DFT results

Formula; Space group; System; Functional; Remark; Result; experiment
Co3 Fe2 Mn5; P4/mmm; -; SOGGA; -; calculated VBM–CBM gap 0.00 eV; -
Mn1 Ni10; C2/m; [010] axis strained by +3.6%, remaining dimensions unchanged; PBEsol; -; "mean nearest-neighbour distance 2.446 Å; shortest Mn–neighbor distance in the first coordination shell 2.464 Å; maximum first-shell bond length around manganese 2.515 Å"; -
Fe1 Nb2 S6; Cc; -; HISS; doubtful: it includes the strain energy of another functional's geometry; energy difference ΔE with respect to the Cm arrangement having 67% dissimilar-atom pairs -35.37 meV atom⁻¹; -
C26H26S2; P-1; at a pressure of 3 GPa; HSE06+D3(BJ); doubtful: the cell isn't fully relaxed; average volume per atom 7.8 Å³ per atom; C26H26S2 (P-1) at ambient pressure: volume 9.44 Å³/atom (120 K, diffraction)
Fe2 La1 Sn1; P6_3/mmc; -; AM05; -; net magnetization 0.84 Bohr magnetons per atom; -
TlRhS2; R3m; -; BEEF-vdW; -; "G_Hill 23.98 GPa; modulus of elasticity (Hill average) 63.69 GPa; elastic stiffness constant C11 116.6 GPa; elastic stiffness constant C12 44.98 GPa; elastic stiffness constant C13 39.97 GPa; elastic stiffness constant C33 81.47 GPa"; -
Fe1 Ga2 Zr2; P4/mbm; -; rSCAN; -; calculated VBM–CBM gap 0.00 eV; -
Mn1 Ni1 O8 Te2; P-3m1; -; HSE12s; "doubtful: the run may have ended in a false, metastable or unconverged electronic or spin state; without LO-TO splitting"; highest Γ-point phonon frequency 911 cm^-1; -
NbGe7C8; P3m1; on the lattice of NbSi7C8; r²SCAN; -; "reflectance at 589 nm 24.36 %; index of refraction n for 589 nm light 2.944; imaginary part of the refractive index at 589 nm 0.112; index of refraction n for 193 nm light 3.659; imaginary part of the refractive index at 193 nm 1.175"; -
ordered In0.5Al0.5Te; Cm; -; sX-LDA; -; calculated VBM–CBM gap 0.78 eV; -
Al1 Mg3 Pd4; Im-3m; -; r²SCAN; -; "unit cell dimension a 6.239 Å; crystallographic density Dx 7.188 g/cm^3; mean nearest-neighbour distance 2.701 Å"; -
Cd1 Hf1 Pd2; Fm-3m; -; BLYP; -; "density of states within about 0.2 eV of the Fermi energy 0.651 states/eV per atom; average electron speed at the Fermi level 5.479 10⁵ m/s; G_Hill 32.48 GPa; modulus of elasticity (Hill average) 89.69 GPa; elastic stiffness constant C11 149.1 GPa; elastic stiffness constant C12 113.6 GPa"; -